{"compound": "Ti2AlC MAX phase", "space_group": "P63/mmc", "observed": "Debye temperature = 741 K (211 MAX phase, from elastic constants)", "method": "hybrid DFT (HSE06)", "Debye temp. [K]": 774}
{"compound": "corundum-type V2O3", "observed": "Debye temperature = 580 K", "method": "PBE0", "Debye temp. [K]": 685}
{"compound": "A15 Nb3Al", "observed": "Debye temperature = 290 K", "method": "HSEsol", "Debye temp. [K]": 227}
{"compound": "rock-salt KCl", "observed": "Debye temperature = 235 K (cubic)", "method": "PBE0", "Debye temp. [K]": 234}
{"compound": "orthorhombic LaNiC2", "space_group": "#38", "observed": "Debye temperature = 445 K (orthorhombic Amm2, calorimetric, low-temperature specific heat)", "method": "PBE0", "Debye temp. [K]": 500}
{"compound": "GdAgGe", "space_group": "P-62m", "method": "r2SCANh", "Debye temp. [K]": 297}
{"compound": "rock-salt CaO", "space_group": "Fm-3m", "observed": "Debye temperature = 670 K (298 K, from elastic constants)", "method": "HSE06+D3", "Debye temp. [K]": 696}
{"compound": "B1 RbCl", "observed": "Debye temperature = 169 K (NaCl structure, 298 K, from elastic constants, from room-temperature elastic constants)", "method": "PBE0", "Debye temp. [K]": 171}
{"compound": "half-Heusler TiCoSb", "space_group": "F-43m", "observed": "Debye temperature = 417 K (half-Heusler, from elastic constants, sound velocity measurement)", "method": "r2SCAN0", "Debye temp. [K]": 408}
{"compound": "B1 KF", "observed": "Debye temperature = 335 K (from measurements near half the Debye temperature)", "method": "HSEsol", "Debye temp. [K]": 337}
{"compound": "orthorhombic LuNiSi3", "space_group": "#65", "method": "B3LYP", "Debye temp. [K]": 456}
{"compound": "orthorhombic LaNi12B6", "space_group": "#36", "method": "r2SCANh", "Debye temp. [K]": 556}
{"compound": "hexagonal WC", "space_group": "#187", "observed": "Debye temperature = 493 K (calorimetric)", "method": "r2SCANh", "Debye temp. [K]": 671}
{"compound": "B2 PdIn", "method": "HSEsol", "Debye temp. [K]": 255}
{"compound": "cubic MnGa4", "space_group": "#229", "observed": "Debye temperature = 389 K (cubic PtHg4 type, calorimetric, relaxation calorimetry)", "method": "HSEsol", "Debye temp. [K]": 394}
{"compound": "rock-salt NaCl", "observed": "Debye temperature = 281 K (298 K, calorimetric, room temperature fit)", "method": "hybrid DFT (HSE06)", "Debye temp. [K]": 312}